First-principles data

| compound | symmetry | system | theory | remark | result | lab value |
|---|---|---|---|---|---|---|
| lanthanum carbide LaC₈ | P6/mmm | - | MACE-MPA-0 (machine-learned potential) | - | volume 11.5 Å^3/atom | - |
| Hf-Ti-Mo-Co compound HfTiMoCo | F-43m | neutral Mo_Hf, supercell of 32 atoms | HSE06 hybrid DFT | doubtful | mean density of states in a window of roughly ±0.4 eV centred on EF 0.374 states/eV per atom | - |
| Ta₂Se₃Te | P-6m2 | Cl_Se (site 3 of 3), 1/18 substitution | DFT-LDA | - | mean density of states in a window of roughly ±0.4 eV centred on EF 0.734 states/eV per atom | - |
| W₃Si₅C₈ | Cm | Ga_Si (site 5 of 5), 1/10 substitution | r2SCAN meta-GGA | - | length of lattice vector a 19.96 angstrom; cell parameter along the b axis 3.215 angstrom; c-axis length 5.848 angstrom; average bond length at the dopant site (4 nearest neighbors) 1.972 angstrom; ΔV_atom/V_atom 1.292 % | - |
| MgScZn3 | Cmcm | (001) surface, 4.3 Å film | HSE06 hybrid DFT | - | theoretical E_gap 0.00 eV | - |
| LaO2 | Amm2 | (010) surface, 3.7 Å film | DFT-LDA | - | ionization energy 3.93 eV | - |
| Fe-Pt-Ni compound Fe₄PtNi | Pmmm | (110) surface plane, 8.3 Å thick film | r2SCAN meta-GGA | - | surface energy σ 2.10 J/m² | - |
| Hf₂ZrSiC₄ | P3m1 | neutral Hf_Zr, supercell size: 32 atoms, reference: pure elements | SevenNet-l3i5+D3(BJ) (machine-learned potential) | - | energy of formation -0.29 eV | - |
| Rb2ReI6 | Fm-3m | (111) surface, 6.5 Å film | SevenNet-l3i5+D3(BJ) (machine-learned potential) | not the ground state | surface energy σ 0.13 J/m² | - |
| Zr4C3P | P63/mmc | Ti substituting for Zr (6-fold site), 1 in 24 | r2SCAN meta-GGA | - | mean density of states in a window of roughly ±0.4 eV centred on EF 0.198 states/eV per atom | - |
| CsCu₃SSe | Cm | - | PET-OMAD-S (machine-learned potential) | - | volume 27.3 Å^3/atom | - |
| Rh₂O₃(II) | - | (100) surface plane, 10.8 Å thick film | r2SCAN meta-GGA | - | ionization energy 4.82 eV | - |
| titanium selenide TiSe | Pnma | - | DFT (PBEsol) | - | volume 16.8 Å^3/atom | volume = 17.56 Å³/atom (diffraction) |
| GeSb₂Te₄ | R3m | - | rev-vdW-DF2 | - | length of lattice vector a 4.247 angstrom; c-axis length 42.59 angstrom | - |
| Sr-Mg-Pd-Sn compound SrMgPd₄Sn₂ | R-3m | (11-20) surface plane, 4.5 Å thick film | HSE06 hybrid DFT | doubtful | mean density of states in a window of roughly ±0.2 eV centred on EF 0.368 states/eV per atom | - |
| cadmium mercury zinc sulfide CdHg₄ZnS₆ | Cm | (010) surface plane, 6.1 Å thick film | r²SCAN+SOC | - | ionization energy 5.92 eV | - |